YZnAsO (#129) / DFT (PBEsol) / optical absorption threshold at 10 per micron: 2.272 eV / R at 589 nm: 38.61 % / optical constant n at 589 nm: 4.271 / k at 589 nm: 0.209 / optical constant n at 193 nm: 1.237 / k at 193 nm: 1.883
Rh4CuAl3 (#47) / DFT (r2SCAN) / volume per atom: 13.1 Å³/atom
FeCo2Ir2ZnGa2 (#99), superlattice with a 1 + 1 repeat / DFT (PBEsol) / Debye temperature from elastic constants: 403.8 K
chalcopyrite copper gallium telluride / hybrid DFT (HSE06) / hole effective mass (harmonic mean over directions): 0.227 mₑ; vs measured: CuGaTe2 (I-42d): hole mass 0.65 m_e (powder, doped, 300 K, density-of-states mass from measured Seebeck and Hall data)